Lattice constant a, by material and method

half-Heusler LuPdSb (F-43m). Measurements give 6.452 Å (polycrystal, powder X-ray diffraction). Calculations give 6.436 Å with PBEsol.

CsAu3S2 (P-3m1). Measurements give 6.192 Å (single crystal, single-crystal diffraction). Calculations give 6.315 Å with r2SCAN, 6.381 Å with HSE06, 6.431 Å with PBE and 6.111 Å with PBEsol.

KAu4In6 (P-6m2). Experiment gives 8.058 Å (293 K, X-ray diffraction). Calculations give 8.212 Å with r2SCAN.

spinel Lu2MgS4. In the lab it is 10.95 Å (spinel). Calculations give 10.86 Å with PBEsol.

Be17Zr2 (R-3m). In the lab it is 7.538 Å (Nb2Be17 type) and 7.548 Å (Th2Zn17 type). Calculations give 7.511 Å with r2SCAN.

hexagonal BaTiS3 (P63/mmc). Experiment gives 6.743 Å (2H-BaNiO3 type), 6.756 Å (diffraction) and 6.73 Å (BaNiO3 type, hexagonal axes, may be orthorhombic). Calculations give 6.786 Å with PBE and 6.777 Å with r2SCAN.

YZnAsO (P4/nmm). Experiment gives 3.943 Å (powder). Calculations give 3.965 Å with PBE, 3.91 Å with PBEsol and 3.94 Å with r2SCAN.

Fe2Ge3 (P-4c2). Experiment gives 5.585 Å. Calculations give 5.535 Å with r2SCAN+D3, 5.486 Å with r2SCAN, 5.54 Å with PBE, 5.418 Å with LDA, 5.725 Å with HSE06, 5.722 Å with LAK, 5.487 Å with PBE+D3 and 5.467 Å with PBEsol.

Ta4Co2C (Fd-3m). Experiment gives 11.59 Å (eta (filled Ti2Ni type)). Calculations give 11.66 Å with PBE.

Cd4As2I3 (Pa-3). Experiment gives 12.993 Å (single crystal, X-ray diffraction). Calculations give 13.17 Å with optB88-vdW, 13.17 Å with PBE0, 13.19 Å with HSE06, 13.49 Å with B3LYP, 13.14 Å with r2SCAN, 12.96 Å with PBEsol, 12.78 Å with LDA and 13.29 Å with PBE.

CsNiCl3 (P63/mmc). Measurements give 7.18 Å (smaller two-molecule cell, electron diffraction) and 7.17 Å (BaNiO3 type). Calculations give 7.094 Å with PBEsol, 7.363 Å with PBE and 7.222 Å with r2SCAN.

rock-salt HfB (Fm-3m). Measurements give 4.62 Å (NaCl type). Calculations give 4.822 Å with r2SCAN, 4.843 Å with PBE, 4.791 Å with PBEsol and 4.759 Å with LDA.